DFT results

crystal  symmetry  method  volume [Å³ per atom]  experiment
Cr3FeAs4  P2/m  DFT-r2SCAN  16.6  -
theta-CuAl2  I4/mcm  DFT-r2SCAN  14.4  volume 14.96 Å³/atom (diffraction)